Computed values

IBrCl (P-1) was studied in rev-vdW-DF2, where its ΔH_f equals -0.14 eV/atom. SmRhO3 (Pnma) was studied in DFT-HSE06 (remark: 4f levels left out), where its calculated energy band gap equals 2.40 eV. Within DFT-r2SCAN, trigonal NaTi2O2N (P-3m1) is found to have a magnetic moment of 0.00 Bohr magnetons per atom. Within r2SCAN, for the best-conducting or the mean polarisation, cubic PdIn4 (Im-3m) is found to have a lowest plasmon energy for the electric field along the most conductive direction or averaged over directions of 11.62 eV. Within DFT-r2SCAN, monoclinic Ti3Rh5 (P2_1/m) is found to have a spin polarization of the current (negative for minority spin) of 0.0 %, a smallest principal plasma frequency of 2.09 eV, a largest principal plasma frequency of 2.72 eV, a resistivity–MFP product of 23.1 10⁻¹⁶ Ω m², a resistivity times electron mean free path along the axis where the product is smallest of 19.0 10⁻¹⁶ Ω m² and a worst-axis ρλ product of 31.5 10⁻¹⁶ Ω m². tetragonal CuZnTlP4 (I-4m2) was studied in r2SCAN+rVV10, where its ΔH_f equals -0.07 eV/atom. Within optB86b-vdW, rhombohedral ScSbSi2Te6 (R3) is found to have a density ρ of 5.25 g/cc and a ΔE vs. competing phases of -22 meV per atom. Within r2SCAN+rVV10, monoclinic Hg2MoO4 (mercurous molybdate) (P2/c) is found to have a hole effective mass in the heaviest direction of 3.68 m_e, an energy separation between the highest and second-highest valence bands at the VBM k-point of 0.20 eV, a minimum CB to CB+1 separation ΔE_min around the CBM of 0.85 eV and a minimum splitting between the top two valence bands near the VBM of 0.05 eV. elpasolite Cs2KAlF6 (Fm-3m) was studied in r2SCAN+rVV10, where its density ρ equals 4.35 g/cc, its ΔE vs. competing phases equals -46 meV per atom and its cohesive energy per atom equals 4.67 eV/atom. hexagonal K2O (potassium oxide) (P6_3/mmc) was studied in HSE06+D3, where its atomic volume equals 17.8 Å³/atom. Experiment gives K2O (Fm-3m) a volume of 22.22 Å³/atom (diffraction). Within HSE06+D3, tetragonal (NO)(ClF4) (I4cm) is found to have a calculated lowest direct bandgap of 3.73 eV, a density ρ of 2.31 g/cc and a ΔE vs. competing phases of -7 meV per atom. Within DFT-r2SCAN, HfCuSiAs (P4/nmm) is found to have a bulk resistivity at room temperature of 16.3 micro-ohm cm. Within r2SCAN, of the electrons alone, at long wavelengths, orthorhombic KCuZrSe3 (Cmcm) is found to have a refractive index anisotropy (Δn) of 1.138 and a refractive index of 2.998. orthorhombic MgSnO3 (magnesium metastannate) (Pna2_1) was studied in DFT-r2SCAN, where its magnetic moment equals 0.00 Bohr magnetons per atom. Within derived from perturbation theory for the dielectric response (r2SCAN), 2H-MoSe2 (P63/mmc) is found to have a maximum principal refractive index n_max of 3.99 and a mean Born effective charge Z* of molybdenum of -1.28 e. Within DFT-r2SCAN, orthorhombic LuSnGe (Cmcm) is found to have an atomic volume of 22.4 Å³/atom.